GaB5As6 (#25), [001] axis strained uniaxially by -3% | LDA | atomic volume: 14.3 A^3/atom
Ge3Si3N8 (Pm), -0.5% uniaxial strain along [100] | PBE | atomic volume: 11.6 A^3/atom
In2GaAlAs4 (#156) | PET-OMat-S (machine-learned potential) | atomic volume: 26.6 A^3/atom
PbGe7 (P3m1) | SCAN | atomic volume: 25.0 A^3/atom
ordered AlP0.5As0.5 (#115) | LDA | atomic volume: 21.1 A^3/atom
α-Mg2SiO4, [100] axis strained uniaxially by +0.8% | r2SCAN | atomic volume: 10.3 A^3/atom; vs measured: unstrained Mg2SiO4 (Pnma): volume = 10.34 Å³/atom (diffraction)
ZrTi3Ge4Si4 (#5) | r2SCAN | atomic volume: 15.6 A^3/atom
Ba2Pd4PAs3 (#99) | PET-OMat-S (machine-learned potential) | atomic volume: 22.4 A^3/atom
HfNbZrTiO8 (#82), (001) plane strained biaxially by +2.4% | PBE | atomic volume: 11.5 A^3/atom
ZrVSe4 (#7) | SevenNet-l3i5 (machine-learned potential) (remark: doubtful: it relaxed to a cell whose proportions differ from the given one's by over 8%) | atomic volume: 21.4 A^3/atom
KTiO3 (#99) | r2SCAN+rVV10 | atomic volume: 14.6 A^3/atom
Mg2Nb2VO8 (#15) | PBE+U | atomic volume: 11.7 A^3/atom
InGa2Bi3 (#119), (001) plane strained biaxially by +3% | PBE | atomic volume: 36.6 A^3/atom
hcp Ir, (11-20) plane strained biaxially by +1.5% | MACE-MPA-0 (machine-learned potential) | atomic volume: 14.7 A^3/atom; vs measured: unstrained Ir (Fm-3m): volume = 14.15 Å³/atom (diffraction)
ScPb2TaO6 (#38), (001) plane strained biaxially by -2% | PBE | atomic volume: 13.9 A^3/atom
marcasite RuP2 | PET-MAD-S 1.6+D3(BJ) (machine-learned potential) | atomic volume: 14.3 A^3/atom; vs measured: volume = 14.42 Å³/atom (diffraction)
CuAlW2O8 (#3) | PBEsol | atomic volume: 10.3 A^3/atom
ordered Ga0.8Al0.2Sb (#82) | PBEsol | atomic volume: 28.7 A^3/atom
PtNi4CuAl6 (#6), [010] axis strained uniaxially by +0.5% | PBE | atomic volume: 12.8 A^3/atom
GaScO3 (#161), [11-20] axis strained uniaxially by -1.6% | PET-OMAD-S (machine-learned potential) | atomic volume: 10.5 A^3/atom
Sn3Bi2 (#224), external pressure of 0.5 GPa | PBEsol | atomic volume: 36.9 A^3/atom
SrI2 (#62), [100] axis strained uniaxially by +1.5% | PET-MAD-S 1.6 (machine-learned potential) | atomic volume: 43.6 A^3/atom; vs measured: unstrained SrI2 (Pnma): volume = 42.38 Å³/atom (diffraction)
Al2O3 (#160), [0001] axis strained uniaxially by +1.2% | rigid-ion Morse (force field) | atomic volume: 8.8 A^3/atom; vs measured: unstrained Al2O3 (R-3c): volume = 8.48 Å³/atom (diffraction)
PdAuSn8 (#21), (010) plane strained biaxially by -1.6% | PBEsol | atomic volume: 23.8 A^3/atom